1. Heusler Co2MnGa: PBEsol relative energy E_rel vs. the P4/mmm (form 1) polymorph -67.28 meV/atom, Poisson's ratio (Voigt–Reuss–Hill average) 0.309, longitudinal sound speed in the polycrystalline material 6.204 km s⁻¹, polycrystalline shear wave velocity 3.264 km s⁻¹, Debye temperature ΘD from the average sound velocity 486.1 K [observed: Debye temperature = 360 K (L21 full Heusler, single crystal, calorimetric, specific heat)]
2. LaLuO3 in Pnma, -3.6% biaxial strain in the (100) plane: PBEsol hole effective mass (harmonic mean over directions) 1.084 m_0, strain energy Es 31.61 meV/atom, mean in-plane normal stress in the tension-positive convention -9.764 GPa